Simulation summary

Within vdW-DF-cx, SiGe5N8 (Pm) (+0.75% shear strain between [010] and [001]) is found to have a me* of 0.31 m0.
Within HSE06, a 2D slab of In3GaSe3S (biaxial in-plane strain ε = -0.75%) (remark: doubtful) is found to have an ionization potential (IP) of 6.49 eV.
Within SevenNet-0 (machine-learned potential), NiRhCo (#156) is found to have a C44 of 58.09 GPa, a highest phonon frequency at q = 0 for the cell used in the calculation of 284.3 1/cm, a Poisson's ratio (Voigt–Reuss–Hill average) of 0.364, a vL (polycrystal) of 5.785 km/s, a transverse acoustic velocity vT in polycrystalline form of 2.677 km/s and a θD^el of 389.3 K.
Within PBE, fluorite-type PtGa2 (#225) is found to have a DOS within ~0.2 eV of EF of 0.425 states/eV per atom, a mean magnitude of the group velocity on the Fermi surface of 9.738 10⁵ m/s, a Hill-averaged shear modulus GH of 21.67 GPa, an isotropic Young's modulus in the Voigt–Reuss–Hill (VRH) scheme of 61.00 GPa, a C11 of 130.2 GPa and a C12 of 99.42 GPa.
Ga2YBN4 (#6) was studied in HSE06@PBE, where its calculated Eg equals 2.56 eV.
Mg2Hg3Te5 (Imm2) (+1.5% shear strain between [100] and [010]) was studied in PBEsol, where its me* equals 0.04 m0.
Within PBE+U, GdAgCl4 (#60) is found to have a largest local magnetic moment (spin contribution) of 6.850 μ_B.
HfZrCl4F4 (P2) was studied in LDA, where its Hill-averaged shear modulus GH equals 10.88 GPa and its isotropic Young's modulus in the Voigt–Reuss–Hill (VRH) scheme equals 28.78 GPa.
Zr2TiSSe5 (#8) (pressure: 1 GPa) was studied in LDA, where its mean atomic volume equals 21.5 Å3/atom.
Within LAK, TiO2 (Fd-3m) (+2.4% biaxial strain in the (001) plane) is found to have a calculated Eg of 3.65 eV. Experimentally, unstrained TiO2 (phase not stated) has a band gap of 3.2 eV (bulk).
Fe5Co4Ni (#123) was studied in PBE, where its magnetization M equals 2.15 Bohr magnetons per atom. In experiments on Fe5Co4Ni (alloy, Im-3m), the saturation moment per atom is 2.126 μB (300 K, VSM saturation at room temperature).
Within SevenNet-0 (machine-learned potential), SnGeSi4N8 (Pm) is found to have a Hill-averaged shear modulus GH of 76.00 GPa and an isotropic Young's modulus in the Voigt–Reuss–Hill (VRH) scheme of 199.3 GPa.
Within LAK, MgZn2O3 (#156) (P3m1-type order, 17% pairs of dissimilar atoms) (remark: doubtful: it includes the strain energy of another functional's geometry) is found to have an energy measured from that of the P3m1 ordering with an unlike-pair fraction of 33% of 1.077 meV atom⁻¹.
Within SevenNet-0 (machine-learned potential), SnPb3CGe3 (#8) is found to have a mean atomic volume of 28.9 Å3/atom.
Ba2CaAs2 (#36) was studied in PBEsol, where its mean atomic volume equals 34.6 Å3/atom.
K3Sb2Cl9 (#150) ((0001) in-plane biaxial strain of +3%, no out-of-plane cell relaxation) was studied in PBEsol, where its me* equals 0.95 m0.
Within PBE, CsCl-type RuAl (remark: doubtful: it includes the strain energy of another functional's geometry) is found to have a total-energy difference E − E_P213 of -168.0 meV atom⁻¹.
ScInAlN3 (#164) was studied in PBE, where its me* equals 0.40 m0.
Within r2SCAN, Ca2AsF (#164) is found to have a calculated Eg of 0.37 eV.
Within PBEsol, gamma-SnF2 is found to have a static εr of 17.4.
Within LDA, Sn4S2SeTe (#6) ((100) in-plane biaxial strain of +1%, no out-of-plane cell relaxation) is found to have a calculated minimum direct energy gap of 0.720 eV.
Be2NiCdAl2 (#6) (pressure: 12 GPa) was studied in PBE, where its mean atomic volume equals 12.9 Å3/atom.
Ti2Ta3Nb3C4 (P3m1) (-0.5% uniaxial strain along [0001]) was studied in PET-OMat-S (machine-learned potential), where its mean atomic volume equals 13.9 Å3/atom.
Mg2Zn5O7 (#160) (pressure: 8 GPa) was studied in mBJ, where its calculated Eg equals 2.81 eV.